Calculated properties

According to PET-OMat-S (machine-learned potential), neutral Ga on the Pt site (Ga_{Pt}) (4-fold site) in tetragonal Ca₂Pt₃CuGa₄ in P4̄m2 (30-atom cell, μi = μi(pure element)) has a formation enthalpy of 1.16 eV.

At the LDA level, monoclinic MgCu₅ in C2/m shows an electronic density of states near the Fermi level (within about 0.2 eV) of 0.313 states/eV per atom.

At the HSE06 level, the (110) face of tetragonal TiV₄Pt₅ in P4/mmm (t_film = 3.8 Å) shows a vacuum work function of 4.62 eV.

At the r2SCAN level, CaMgAgInSe4 in I-4 shows an enthalpy of formation of -1.12 eV per atom.

According to PET-OMat-S (machine-learned potential), a neutral H-site vacancy (V_{H}) (2-fold site) in tetragonal Rb₂CrH₅ in P4/mmm (32-atom cell, μi = μi(pure element)) (remark: not the ground state) has a formation enthalpy of 0.85 eV.

At the r2SCAN level, the (010) face of monoclinic Sr₅SnSe₆ in C2/m (t_film = 6.5 Å) shows an avg. NN distance rNN of 3.060 angstrom, a geometric slab thickness excluding atomic radii of 4.373 angstrom and a minimum interatomic distance of 3.025 angstrom.

At the r2SCAN level, the (001) face of epsilon-dititanium nitride (t_film = 4.5 Å) shows an avg. NN distance rNN of 1.959 angstrom, a geometric slab thickness excluding atomic radii of 3.094 angstrom and a minimum interatomic distance of 1.902 angstrom.

At the PBEsol level, monoclinic Pd₃Cu₂ in C2/m shows a calculated band gap of 0.00 eV.

At the r2SCAN+SOC level, the (100) face of monoclinic Ba₂ZnAsSb in P2₁/m (t_film = 14.9 Å) (remark: doubtful: it includes the strain energy of another functional's geometry) shows a surface energy γ of 0.32 J/m².

According to EAM (force field), monoclinic CoNi₂CuPt in C2 has a G_VRH of 65.47 GPa, a polycrystalline Young's modulus (Hill) of 176.1 GPa, a maximum zone-centre vibrational frequency of the computational cell of 294.9 cm^-1, a ΔH_mix relative to CoNi₂Cu₂ (Imm2) and CoNi₂Pt₂ (Imm2) of -31.22 meV/atom, a Poisson's ratio (Voigt–Reuss–Hill average) of 0.345 and a polycrystalline longitudinal sound velocity of 4.691 km s⁻¹.

According to PET-OMat-S (machine-learned potential), orthorhombic Ni₅AuInCo in Immm has a ΔH_mix relative to Ni₅AuIn₂ (I4/mmm) and Ni₅AuCo₂ (I4/mmm) of 52.62 meV/atom.

At the MACE-MPA-0 (machine-learned potential) level, monoclinic IrRuO₄ in P2₁/c shows a G_VRH of 118.6 GPa, a polycrystalline Young's modulus (Hill) of 310.5 GPa, a maximum zone-centre vibrational frequency of the computational cell of 563.8 cm^-1, a ΔH_mix relative to RuO₂ (Pa3̄) and IrO₂ (Pa3̄) of -1.754 meV/atom, a Poisson's ratio (Voigt–Reuss–Hill average) of 0.309 and a polycrystalline longitudinal sound velocity of 6.619 km s⁻¹.

At the SevenNet-l3i5+D3(BJ) (machine-learned potential) level, rhombohedral indium monotelluride in R3̄m shows a volume of 35.2 Å3/atom. Measurements on InTe (Fm-3m) find a volume of 29.22 Å³/atom (diffraction).

According to r2SCAN, the (010) face of monoclinic La₃GaSi in P2₁/m (t_film = 7.3 Å) has a vacuum work function of 3.31 eV.

According to PET-OMat-S (machine-learned potential), triclinic ZrV₉Mo₂Si₄ in P1 (dopants close together) (remark: doubtful: the cells may differ in a second way, such as a distortion that only some of them made, so their differences needn't come from the stated change) has a defect–defect interaction energy (negative if attractive) of -0.500 eV.

According to HSE06, tetragonal FeRhCu₂ in I4̄m2 (remark: doubtful: it includes the strain energy of another functional's geometry) has an enthalpy of formation of -0.12 eV per atom.

According to vdW-DF3-opt1, hexagonal La₂Cu₂GeSn in P6̄m2 (remark: doubtful) has an electronic density of states near the Fermi level (within about 0.2 eV) of 0.489 states/eV per atom.

According to PET-OMAD-S (machine-learned potential), the (112̄0) face of trigonal Ga₃AlP₂Sb₂ in P3m1 (t_film = 8.2 Å) has a surface energy γ of 0.47 J/m².

At the optB88-vdW level, a substitutional Sc impurity at the Hf site (Sc_{Hf}) in trigonal HfNiAuAl in P3̄m1 (on 1 of 8 sublattice sites) shows an electronic density of states near the Fermi level (within about 0.4 eV) of 0.444 states/eV per atom.

At the PBEsol level, the (001) surface of NiCu in I41/amd (12.2 Å film) shows a surface energy γ of 2.31 J/m².

According to HSE03, a sheet of SbAt3 in R-3 (3 layers) has an ionization energy of 5.98 eV.

At the PBEsol level, a substitutional Ge impurity at the Ga site (Ge_{Ga}) (next to 3 As and 1 P) in orthorhombic Ga₃Al₃P₂As₄ in Pmm2 (on 1 of 6 sublattice sites) shows an energy of substitution of 1.40 eV.

At the r2SCAN+rVV10 level, the (110) face of monoclinic NaO₂Cl in C2/c (t_film = 12.9 Å) shows a calculated band gap of 2.91 eV.

According to r2SCAN, a neutral Si-site vacancy (V_{Si}) (next to 6 Cu and 3 Mg) in trigonal MgCuSi in P31m (27-site supercell) has an electronic density of states near the Fermi level (within about 0.4 eV) of 0.345 states/eV per atom.

At the HSE06 level, monoclinic Mg₂AgGaSeS₃ in Cm shows an enthalpy of formation of -1.07 eV per atom.

At the r2SCAN level, trigonal RaMgSbH in P3m1 shows a directional harmonic mean hole mass ⟨1/mh*⟩⁻¹ of 0.472 mₑ.

At the PBEsol level, the (010) face of monoclinic Mg₂CdZnS₄ in Cm (t_film = 9.9 Å) shows an ionization energy of 6.25 eV.

At the HSE06 level, orthorhombic Zr₃Ti₂NbSn₂Pb in Amm2 shows a volume of 21.0 Å3/atom.

At the PBEsol level, a substitutional P impurity at the O site (P_{O}) in 2H-cuprous aluminate (on 1 of 16 sublattice sites) shows a total magnetic moment per cell of 1.003 μB and a maximum site-projected spin moment of 0.251 μB.

At the r2SCAN+SOC level, cubic TaV₂Ru in F4̄3m (remark: doubtful: it includes the strain energy of another functional's geometry) shows an enthalpy of formation of -0.29 eV per atom.

At the PBEsol level, a substitutional vanadium impurity at the Te site in double perovskite Ba₂MgTeO₆ (on 1 of 4 sublattice sites) (remark: doubtful) shows a total magnetic moment per cell of 0.302 μB and a maximum site-projected spin moment of 0.023 μB.

According to HSE06, the (010) face of monoclinic Y₅HfP₆ in C2/m (t_film = 17.6 Å) has a calculated band gap of 0.00 eV.